orthorhombic TiMoSi4 in Amm2 by DFT-PBE (remark: doubtful: it includes the strain energy of another functional's geometry) → formation energy per atom -0.3 eV atom⁻¹
thortveitite-type zinc pyrovanadate, under biaxial strain of +3% in the (010) plane by mBJ → electron effective mass 1.97 m0
spinel Sn3N4 in Fd-3m by DFT-PBEsol → computed smallest valence-to-conduction band gap at the same k-point 0.469 eV [lab value: band gap 1.6 eV (powder, soft X-ray absorption and emission spectroscopy)]
GeS, sheet, +1% biaxial strain in its plane by DFT-PBEsol (remark: without LO-TO splitting) → ω_max(Γ) 334 cm⁻¹
ZrSn2Se6, sheet by DFT (LDA) → E_vac − E_CBM 5.8 eV
Zr3SnS8, sheet by GFN1-xTB (tight binding) → electron effective mass 0.46 m0
orthorhombic VSn2 in Fddd by WC → electronic density of states near the Fermi level (within about 0.4 eV) 0.691 states/eV per atom
trigonal YInAlN3 in P3m1, -3% biaxial (0001) strain at constant perpendicular cell length by B3LYP → computed smallest valence-to-conduction band gap at the same k-point 3.289 eV